Calculated properties

When La2LuNbO7 [Ama2] is calculated with HSE06@PBE, the theoretical lowest direct band-gap energy E_dir is 5.025 eV.
When Hg4Zn4S7Se [P3m1] (-1.5% uniaxial strain along [0001]) is calculated with PBE, the theoretical lowest direct band-gap energy E_dir is 0.209 eV.
When HfO2 [Pca21] is calculated with HSE06@PBE, the theoretical lowest direct band-gap energy E_dir is 6.516 eV. In experiments on HfO2 (phase not stated), the smallest direct gap is 5.9 eV.
We ran TASK on 3C-aluminum nitride and found that its theoretical lowest direct band-gap energy E_dir is 5.732 eV. Measurements on AlN (F-43m) find a smallest direct gap of 5.93 eV (film, spectroscopic ellipsometry).
We ran LDA on h-boron nitride [#194] (-2% [11-20] uniaxial strain) and found that its theoretical lowest direct band-gap energy E_dir is 3.439 eV. When BN (hexagonal (layered), P63/mmc) is measured, the smallest direct gap is 6.42 eV (film, 300 K, photocurrent excitation spectroscopy).
We ran HSE06@PBE on zircon (ZrSiO4) and found that its theoretical lowest direct band-gap energy E_dir is 7.223 eV.
We ran PBE0@PBE on SrSi6N8 [Imm2] and found that its theoretical lowest direct band-gap energy E_dir is 5.570 eV.
When Sn3HfO8 [#47] is calculated with HSEsol, the theoretical lowest direct band-gap energy E_dir is 2.927 eV.
When SnMgSSe [#187] (under 3 GPa pressure) is calculated with LDA (remark: doubtful: the gap is so narrow that the bands may be crossed or inverted), the theoretical lowest direct band-gap energy E_dir is 0.254 eV.
We ran PBE on Li2TaNbO6 [R-3] (-2% biaxial strain in the (10-10) plane) and found that its theoretical lowest direct band-gap energy E_dir is 2.921 eV.
We ran GFN1-xTB (tight binding) on MoTiSe2S2 [#187] (remark: doubtful: it relaxed to a cell whose proportions differ from the given one's by over 8%) and found that its theoretical lowest direct band-gap energy E_dir is 0.399 eV.
We ran HSE06@PBE on In2GaAlS6 [R3] (at 2 GPa) and found that its theoretical lowest direct band-gap energy E_dir is 1.897 eV.
When ZrSnO3 [#221] is calculated with HSE06@PBE, the theoretical lowest direct band-gap energy E_dir is 2.738 eV.
We ran PBEsol on defect chalcopyrite cadmium gallium telluride (+0.75% [001] uniaxial strain) and found that its theoretical lowest direct band-gap energy E_dir is 1.107 eV.
When beta-Si3N4 [P63/m] (-2.4% biaxial strain in the (10-10) plane, other dimensions held) is calculated with HSE06@PBE, the theoretical lowest direct band-gap energy E_dir is 6.358 eV. Measurements on unstrained Si3N4 (γ, spinel, Fd-3m) find a band gap of 5.05 eV (direct).
When H2TaNbO6 [#146] is calculated with PBEsol, the theoretical lowest direct band-gap energy E_dir is 2.870 eV.